Task: estimate the DFT-PBEsol result for MgNi2O4 [Cmcm].
Answer: average volume per atom 8.7 Å^3/atom

Task: estimate the PET-MAD-S 1.6 (machine-learned potential) result for K2InGaSb2 [Cm].
Answer: formation energy from the elements -0.48 eV/atom

Task: estimate the MACE-MPA-0 (machine-learned potential) result for oP10-iron tetraboride (+1% uniaxial strain parallel to [010]).
Answer: average volume per atom 7.1 Å^3/atom
As measured, unstrained FeB4 (Pnnm) has a volume of 7.28 Å³/atom (diffraction).

Task: estimate the AM05 result for orthorhombic Ni-Cu compound Ni2Cu3 [Immm, No. 71].
Answer: DOS near E_F (about ±0.2 eV) 0.998 states/eV per atom and largest single-site spin moment (m_max) 0.081 μ_B

Task: estimate the DFT-r2SCAN result for Ni3In2Te2 [C2/m] (on the lattice of Ni3Bi2Te2).
Answer: nearest-neighbor distance averaged over all atoms 2.579 Å and average In-site bond length (5 nearest neighbors) 2.747 Å

Q: What does DFT-r2SCAN give for hexagonal Cu-Co compound CuCo7 [P-6m2, No. 187]?
A: The DOS near E_F (about ±0.2 eV) is 0.711 states/eV per atom, the DOS spin polarization near E_F is -64.31 % and the largest single-site spin moment (m_max) is 1.885 μ_B.

Task: estimate the DFT-r2SCAN result for rhombohedral magnesium chromium oxide (Mg3CrO6) [R3, No. 146] (in the Mg3MoO6 lattice).
Answer: Voigt–Reuss–Hill shear modulus 39.58 GPa, polycrystalline Young's modulus (Hill) 101.2 GPa, C11 190.9 GPa, C12 60.04 GPa and C13 11.02 GPa

Task: estimate the r2SCAN+D3(BJ) result for trigonal InAl2B5N8 [P3m1, No. 156] (in the GaAl2B5N8 lattice).
Answer: DOS near E_F (about ±0.4 eV) 0.194 states/eV per atom

Q: What does WC give for tetragonal Zr-Hf-Cu compound ZrHfCu [P4/mmm, No. 123] (remark: doubtful: it includes the strain energy of another functional's geometry)?
A: The relative energy E_rel (reference: P4/nmm structure) is 0.07 meV/atom.

Task: estimate the DFT-HSE06 result for monoclinic magnesium zinc tin oxide (Mg2ZnSn3O6) [Cm, No. 8].
Answer: average electron effective mass 0.30 m0

Q: What does DFT-PBEsol give for ZrPdGa [P63/mmc]?
A: The DOS near E_F (about ±0.2 eV) is 0.511 states/eV per atom, the Voigt–Reuss–Hill shear modulus is 55.46 GPa, the polycrystalline Young's modulus (Hill) is 147.6 GPa, the C11 is 271.9 GPa, the C12 is 111.5 GPa and the C13 is 101.9 GPa.

Task: estimate the DFT-r2SCAN result for tetragonal Mg-Sc-Ni compound Mg4Sc5Ni [P4/mmm, No. 123] (+2% uniaxial strain parallel to [001]).
Answer: average volume per atom 22.0 Å^3/atom

Task: estimate the vdW-DF2 result for rhombohedral Cd5Zn2Se2Te5 [R3m, No. 160] (+2.4% uniaxial strain parallel to [0001]).
Answer: calculated band gap E_g 0.00 eV

Q: What does r2SCAN+rVV10 give for CsCl-type cobalt monosilicide ((001) in-plane biaxial strain of -1.5%)?
A: The average volume per atom is 10.3 Å^3/atom.

Q: What does DFT-PBEsol give for trigonal magnesium cerium ruthenium phosphide (MgCeRu2P2) [P-3m1, No. 164]?
A: The formation energy from the elements is -0.77 eV/atom.

Task: estimate the DFT-r2SCAN result for orthorhombic zirconium cobalt silicide (ZrCoSi) [Pnma, No. 62] ((100) in-plane biaxial strain of -3%).
Answer: cell parameter a 6.601 Å, length of lattice vector b 3.730 Å, c 6.861 Å, theoretical density 7.007 g/cm³, nearest-neighbor distance averaged over all atoms 2.401 Å and shortest Co–neighbor distance in the first coordination shell 2.274 Å